Computed values

KNa2POS3 [Cm] by HSE06 → computed direct gap E_g^dir 4.39 eV, computed E_gap with SO coupling 4.26 eV
Rb2NaZrOF5 [I4mm] by HSE06 → computed direct gap E_g^dir 6.93 eV, computed E_gap with SO coupling 6.91 eV
C10H16Cl2N4O3 [P-1] by HSE06 → computed direct gap E_g^dir 3.48 eV, computed E_gap with SO coupling 3.48 eV
MgTi2O2(PO4)2 [P21/c] by GW (G0W0@r2SCAN) → computed direct gap E_g^dir 6.11 eV, renormalisation factor Z at the valence-band maximum 0.76, quasiparticle renormalization factor Z at the CBM 0.74; vs measured: band gap 3.37 eV (powder, diffuse reflectance)
bonattite (CuSO4·3H2O) by r2SCAN+U+rVV10 → computed direct gap E_g^dir 2.62 eV
Cs2LiSbBr6 [Fm-3m] by HSE06 → computed direct gap E_g^dir 3.47 eV, computed E_gap with SO coupling 2.91 eV, computed lowest direct energy gap with spin–orbit effects 3.37 eV
Na2UV2O6 [C2/m] by HSE06 → computed direct gap E_g^dir 1.03 eV
La2NbO5 [I4/m] by HSE06 → computed direct gap E_g^dir 2.48 eV, computed E_gap with SO coupling 2.48 eV
CsVCl14 [C2] by r2SCAN+rVV10 → computed direct gap E_g^dir 0.62 eV
Sr2BiScO6 [P21/c] by HSE06 → computed direct gap E_g^dir 3.80 eV, computed E_gap with SO coupling 3.73 eV, computed lowest direct energy gap with spin–orbit effects 3.84 eV
CH7CuN9 [C2/c] by HSE06 → computed direct gap E_g^dir 3.30 eV
CsTl2SF [P21/m] by r2SCAN+rVV10 → computed direct gap E_g^dir 1.71 eV, computed E_gap with SO coupling 1.18 eV